First-principles data

polar orthorhombic (Pca21) HfO2 with Ce on 12.5% of the cation sites ((111) film at 0% biaxial strain, one quasi-random Hf28Ce4O64 cell) was studied in r²SCAN+rVV10 (remark: not checked against measurements), where its lattice constant a equals 5.268 Å, its lattice constant b equals 5.077 Å and its lattice constant c equals 5.110 Å. Within LDA, perovskite CaTiO3:La,Ga (4 La_Ca + 4 Ga_Ti per 8 f.u.) (one quasi-random cell, stress-free, space group P1, pseudocubic axes a ≤ b ≤ c) (remark: not checked against measurements) is found to have a lattice constant a of 3.813 Å, a lattice constant b of 3.817 Å, a lattice constant c of 3.824 Å and a volume per formula unit of 55.66 Å³. Within LDA, perovskite SrTiO3 with 1 La for Sr and 1 Al for Ti in 4 formula units (lowest arrangement found, (110) film clamped to the lattice of SrRuO3, space group P1, pseudocubic axes a ≤ b) (remark: not checked against measurements; for one orientation of the dopants) is found to have a lattice constant a of 3.827 Å, a lattice constant b of 3.828 Å, a lattice constant c of 3.864 Å, a volume per formula unit of 56.60 Å³, a mean bond angle at the anions that join octahedra of 169.8 degrees and a largest deviation of a cell angle from 90° of 1.1 degrees. Within LDA, the polar Pca2₁ phase of HfO2 with 3.12 cat.% Ca and compensating vacancies on 1.56% of O sites ((001) film at 0% biaxial strain, one quasi-random Hf31CaO63 cell) (remark: not checked against measurements) is found to have a lattice constant a of 5.185 Å, a lattice constant b of 4.981 Å and a lattice constant c of 5.017 Å. Within PBEsol, NiAs-type NiBi is found to have a lattice constant a of 4.107 Å and a lattice constant c of 5.165 Å. When it is measured, a = 4.07, c = 5.33 Å (anti-NiAs type, 298 K). Within r2SCAN, NbRh3 [No. 221] is found to have a lattice constant a of 3.8667 Å. In experiments on it, a = 3.865 Å (L1_2). Within LDA, polar orthorhombic HfO2 (space group Pca2₁) ((111) film at -2% biaxial strain) (remark: not checked against measurements) is found to have a lattice constant a of 5.136 Å, a lattice constant b of 4.941 Å and a lattice constant c of 4.965 Å. SrTiO3 in the perovskite structure with 1 H_i and 1 Ti-site Al per 8 f.u. (lowest arrangement found, stress-free, space group P1, pseudocubic axes a ≤ b ≤ c) was studied in r²SCAN+rVV10 (remark: not checked against measurements), where its lattice constant a equals 3.872 Å, its lattice constant b equals 3.903 Å, its lattice constant c equals 3.903 Å, its volume per formula unit equals 58.99 Å³, its mean bond angle at the anions that join octahedra equals 172.8 degrees and its largest deviation of a cell angle from 90° equals 0.1 degrees. Within LDA, (Mg, Nb)-codoped GaN in the rocksalt structure (25% and 12.5% of cation sites, respectively) (stress-free, one quasi-random Ga30Mg12Nb6N48 cell) (remark: not checked against measurements) is found to have a lattice constant a of 4.247 Å. ZrP [No. 225] was studied in RPBE, where its lattice constant a equals 5.319 Å. When it is measured, a = 5.244 Å (α, NaCl type, may contain oxygen). Within LDA, layered hexagonal (held flat) AlN with Sc on 29.2% of the cation sites (stress-free, one quasi-random Al34Sc14N48 cell) is found to have a lattice constant a of 3.389 Å and a lattice constant c of 4.219 Å. wurtzite AlN co-doped with Ca (16.7% of cation sites) and Hf (16.7% of cation sites) ((0001) film at +1% biaxial strain, one quasi-random Al32Ca8Hf8N48 cell) was studied in r2SCAN (remark: not checked against measurements), where its lattice constant a equals 3.335 Å and its lattice constant c equals 5.102 Å. Within HSE06, w-Al0.67Sc0.33N:Ga with Ga at 50% of cation sites (stress-free, one quasi-random Ga24Sc16Al8N48 cell) (remark: not checked against measurements) is found to have a lattice constant a of 3.291 Å and a lattice constant c of 5.162 Å. Within r²SCAN+rVV10, rock salt AlN with Mg on 8.33% of the cation sites and Zr on 8.33% of the cation sites (stress-free, one quasi-random Al40Mg4Zr4N48 cell) (remark: not checked against measurements) is found to have a lattice constant a of 4.124 Å. Within r2SCAN, orthorhombic TiNiSi [No. 62] (axes b < a < c) is found to have a lattice constant a of 6.127 Å, a lattice constant b of 3.642 Å and a lattice constant c of 6.966 Å. In the lab, TiNiSi (Pnma) shows a = 6.139 Å (powder, Guinier X-ray diffraction, on the paper's own axes). Within LDA, an anatase cell of 16 TiO2 units in which strontium replaces 1 of the titanium atoms and fluorine replaces 2 of the oxygen atoms (lowest arrangement found, stress-free, space group P-4m2, the ideal anatase cell's axes a ≤ b) (remark: not checked against measurements) is found to have a lattice constant a of 3.745 Å, a lattice constant b of 3.745 Å, a lattice constant c of 9.936 Å and a volume per formula unit of 34.84 Å³. Within r2SCAN, the alloy Au0.917Pt0.083 with atoms randomly distributed on an fcc lattice is found to have a lattice constant a of 4.107 Å, a mean Au-Au bond length of 2.908 Å, a mean Au-Pt bond length of 2.885 Å and a mean Pt-Pt bond length of 2.870 Å. wurtzite GaN co-doped with Li (4.17% of cation sites) and Si (8.33% of cation sites) (stress-free, one quasi-random Ga42Si4Li2N48 cell) was studied in r2SCAN (remark: not checked against measurements), where its lattice constant a equals 3.165 Å and its lattice constant c equals 5.145 Å. Within r²SCAN+rVV10, wurtzite GaN co-doped with Ca (12.5% of cation sites) and Ti (12.5% of cation sites) (stress-free, one quasi-random Ga36Ca6Ti6N48 cell) (remark: not checked against measurements) is found to have a lattice constant a of 3.273 Å and a lattice constant c of 5.218 Å. Within r2SCAN, wurtzite AlN co-doped with Be (4.17% of cation sites) and Sn (4.17% of cation sites) (stress-free, one quasi-random Al44Be2Sn2N48 cell) (remark: not checked against measurements) is found to have a lattice constant a of 3.113 Å and a lattice constant c of 4.992 Å. wurtzite AlN co-doped with Ga (12.5% of cation sites) and Y (12.5% of cation sites) (stress-free, one quasi-random Al36Ga6Y6N48 cell) was studied in PBEsol (remark: not checked against measurements), where its lattice constant a equals 3.207 Å and its lattice constant c equals 5.092 Å. Within LDA, P-doped wurtzite AlN (8.33% anion substitution) (stress-free, Al48P4N44 cell) (remark: not checked against measurements) is found to have a lattice constant a of 3.149 Å and a lattice constant c of 5.037 Å. zinc-blende-type GaN alloyed with Zn and Ta at cation fractions of 8.33% and 4.17%, respectively (stress-free, one quasi-random Ga42Zn4Ta2N48 cell) was studied in r2SCAN (remark: not checked against measurements), where its lattice constant a equals 4.524 Å. anatase TiO2:Er (2 Er replacing Ti, 1 O vacancy, 8-formula-unit cell) (lowest arrangement found, stress-free, space group P1, the ideal anatase cell's axes a ≤ b) was studied in r²SCAN+rVV10 (remark: not checked against measurements; the anatase cell is probably only metastable; the anatase cell is partly reconstructed), where its lattice constant a equals 3.561 Å, its lattice constant b equals 3.740 Å, its lattice constant c equals 10.590 Å, its volume per formula unit equals 35.11 Å³ and its largest deviation of a cell angle from 90° equals 3.6 degrees.